Simulation summary

3C-silicon carbide by DFT (PBEsol) => hole effective mass (harmonic mean over directions) 0.492 mₑ, arithmetic mean of the Voigt and Reuss shear moduli 187.1 GPa, isotropic Young's modulus in the Voigt–Reuss–Hill (VRH) scheme 438.1 GPa, elastic tensor component C11 390.0 GPa, elastic tensor component C12 137.5 GPa; vs experiment: hole mass = 0.45 m_e (3C), shear modulus = 168 GPa (β, ZnS type), Young's modulus = 490 GPa (β, polycrystal, CVD material), C11 = 390 GPa (cubic), C12 = 142 GPa (cubic)
SbRhS4, two-dimensional (2D) nanosheet by DFT (PBEsol) => mean distance to the closest neighbouring atom 2.407 Å, out-of-plane distance between the outermost atoms 2.962 Å, lattice constant a 3.584 Å, lattice constant b 12.32 Å, mean distance between the antimony site and the 8 closest atoms 2.791 Å
IrGe (Pnma, #62), under biaxial strain of +0.5% in the (001) plane by DFT (LDA) => theoretical E_gap 0.00 eV; vs experiment: unstrained IrGe (B13, MnP type, Pnma): band gap = 0 eV (a metal, no gap)
LiAlS2 (P3m1) by DFT (PBEsol) => softest optical mode frequency at q = 0 (negative if unstable) 79.44 cm⁻¹, average high-frequency dielectric constant 4.550
In6P5As (C222, #21), under biaxial strain of +1.2% in the (001) plane by SevenNet-0 (machine-learned potential) => strain energy 2.103 meV atom⁻¹, avg. in-plane stress (+ = tension) 1.028 GPa
HfPt3SSe7 (Pm) by r2SCAN+D3(BJ)-ATM (remark: doubtful: it relaxed to a cell whose proportions differ from the given one's by over 8%) => volume per atom 22.7 Å^3/atom
GeBi2Te4, two-dimensional (2D) nanosheet, uniaxial ΔL/L0 = +0.8% along the in-plane direction orthogonal to a shortest lattice vector by DFT (PBE) => E_vac − E_CBM 4.28 eV
Mn2BiSbO6 (R3, #146), under biaxial strain of +2.25% in the (0001) plane by PBE+U => magnetic moment per atom 0.80 Bohr magnetons per atom
GaScN2 (P4/mmm, #123), under biaxial strain of +0.5% in the (100) plane by DFT (PBE) => cell parameter along the c axis 4.465 Å, ρ_calc 5.454 g/cm³, mean distance to the closest neighbouring atom 2.206 Å, smallest first-neighbour distance of nitrogen 2.206 Å, longest N–neighbour distance in the first coordination sphere 2.233 Å, (100) out-of-plane strain -0.229 %
Mg2H2O3, sheet, +3% biaxial strain in its plane by HSE06@PBE => theoretical E_gap 4.27 eV
WReS4 (P21/m), at 2 GPa by r2SCAN+D3(BJ) => volume per atom 17.6 Å^3/atom
L12-ordered Fe3Pt by DFT (PBEsol) => bulk modulus K 191 GPa
magnesium germanium nitride (P3m1, #156) by GW (G0W0 from PBE) => theoretical minimum direct band gap 1.299 eV; vs experiment: MgGeN2 (Pna21): band gap = 4.28 eV (film, optical transmittance)
Ni3PtSi4 (Pm, #6), at 2.5 GPa by DFT (PBE) => volume per atom 12.8 Å^3/atom
yttrium orthoferrite (P6_3/mmc, #194), under biaxial strain of +3% in the (0001) plane by DFT (PBEsol) (remark: not the ground state) => volume per atom 12.4 Å^3/atom; vs experiment: unstrained YFeO3 (Pnma): volume = 11.19 Å³/atom (diffraction)
H2Cd2SiO5 (Imm2, #44) by DFT (PBEsol) => average electron effective mass 0.39 mₑ
TiHfCN (P4/mmm) by DFT (LDA) => formation energy from the elements -1.61 eV/atom
Al2GaF9 (P-3m1, #164) by DFT (PBE) => formation energy from the elements -3.21 eV/atom
CuCo (P-6m2, #187) by DFT (PBEsol) => mean density of states in a window of roughly ±0.2 eV centred on EF 1.038 states/eV per atom, average Fermi velocity 3.126 10⁵ m/s, spin polarization around the Fermi energy -66.32 %, highest spin moment of any atom 1.592 μB
NiCoFe2 (P4/mmm, #123), under biaxial strain of -0.5% in the (001) plane by MACE-MPA-0 (machine-learned potential) => strain energy 0.233 meV atom⁻¹, avg. in-plane stress (+ = tension) -0.617 GPa
strontium magnesium fluoride (R-3m, #166) by DFT (PBE) => hole effective mass (harmonic mean over directions) 3.285 mₑ, elastic tensor component C11 69.33 GPa, elastic tensor component C12 75.22 GPa, elastic tensor component C13 55.04 GPa, elastic tensor component C33 112.0 GPa
CdSn2ZnO4 (P4mm), at 6 GPa by PBE+D3 => theoretical minimum direct band gap 0.691 eV
SnCsClI2 (Pmmm, #47) by SevenNet-0 (machine-learned potential) => volume per atom 44.2 Å^3/atom
SnGeSeTe (Pmn2_1, #31), +3% (010) biaxial strain, out-of-plane dimension fixed by rev-vdW-DF2 => hole effective mass (harmonic mean over directions) 0.294 mₑ, strain energy 11.94 meV atom⁻¹, avg. in-plane stress (+ = tension) 2.179 GPa